Simulation summary

MgCd₂SeTe₂ (space group #8), at 2 GPa by r2SCAN → lattice constant a 14.72 angstrom, lattice parameter b 4.459 angstrom, lattice parameter c 6.260 angstrom, density 5.204 g/cm^3, average nearest-neighbor distance 2.640 angstrom, shortest center-to-vertex distance in the Mg coordination polyhedron 2.526 angstrom
Mg₂Cd₄TeSSe₄ (space group #12), ε_biax = -2.25% in the (001) plane by r2SCAN → lattice constant a 6.786 angstrom, lattice parameter b 11.75 angstrom, lattice parameter c 7.009 angstrom, density 6.113 g/cm^3, average nearest-neighbor distance 2.730 angstrom, shortest center-to-vertex distance in the Se coordination polyhedron 2.729 angstrom
Li3RhO4 (space group Cmmm), -2% biaxial strain in the (010) plane by HSE06 → lattice constant a 5.799 angstrom, lattice parameter b 8.083 angstrom, lattice parameter c 2.920 angstrom, density 4.554 g/cm^3, average nearest-neighbor distance 1.963 angstrom, shortest center-to-vertex distance in the Li coordination polyhedron 2.023 angstrom
SrMg₂P₂O₈ (space group #148) by r2SCAN → lattice constant a 4.823 angstrom, lattice parameter c 21.78 angstrom, density 3.704 g/cm^3, average nearest-neighbor distance 1.714 angstrom
alpha′-Ga₂S₃ (space group #9), ε_biax = +2.4% in the (001) plane by r2SCAN → lattice constant a 11.52 angstrom, lattice parameter b 6.613 angstrom, lattice parameter c 7.052 angstrom, density 3.425 g/cm^3, first-shell Ga bond distance (max.) 2.352 angstrom, relative change in the (001) interplanar spacing -0.835 %; vs experimental value: Ga2S3 (Cc): a = 11.121, b = 6.409, c = 7.012 Å (powder, synchrotron X-ray diffraction, on the paper's own axes); unstrained Ga2S3 (Cc): density 3.65 g/cm³ (298 K)
TiCu2 (space group Cmcm) by PBEsol → lattice constant a 7.857 angstrom, lattice parameter b 4.510 angstrom, lattice parameter c 4.348 angstrom, density 7.542 g/cm^3, average nearest-neighbor distance 2.552 angstrom
HfCoGe₂ (space group #129) by r2SCAN → lattice constant a 3.773 angstrom, lattice parameter c 8.773 angstrom, density 10.18 g/cm^3, average nearest-neighbor distance 2.536 angstrom, shortest center-to-vertex distance in the Ge coordination polyhedron 2.342 angstrom, first-shell Ge bond distance (max.) 2.878 angstrom
GeSb₂STe₃ (space group #160) by r2SCAN+rVV10 → lattice constant a 4.151 angstrom, lattice parameter c 41.05 angstrom, density 5.944 g/cm^3, average nearest-neighbor distance 2.895 angstrom
K₂PtS₂ (space group #36), at 2 GPa by r2SCAN → lattice constant a 3.598 angstrom, lattice parameter b 11.36 angstrom, lattice parameter c 11.61 angstrom, density 4.724 g/cm^3, average nearest-neighbor distance 2.664 angstrom, shortest center-to-vertex distance in the K coordination polyhedron 3.058 angstrom
InGaPAs (space group #160), ε_biax = -1.5% in the (0001) plane by HSE06 → lattice constant a 4.030 angstrom, lattice parameter c 40.58 angstrom, density 5.070 g/cm^3, average nearest-neighbor distance 2.447 angstrom, shortest center-to-vertex distance in the Ga coordination polyhedron 2.363 angstrom, first-shell Ga bond distance (max.) 2.466 angstrom
wurtzite BeS (space group P63mc), at 4 GPa by r2SCAN → lattice constant a 3.392 angstrom, lattice parameter c 5.597 angstrom, density 2.446 g/cm^3, average nearest-neighbor distance 2.082 angstrom, shortest center-to-vertex distance in the S coordination polyhedron 2.082 angstrom, first-shell S bond distance (max.) 2.091 angstrom; vs experimental value: BeS (ZnS type, F-43m) at ambient pressure: density 2.36 g/cm³
Rb2VMnF6 (space group Fm-3m) by HSE06 → lattice constant a 8.457 angstrom, density 4.292 g/cm^3, average nearest-neighbor distance 2.280 angstrom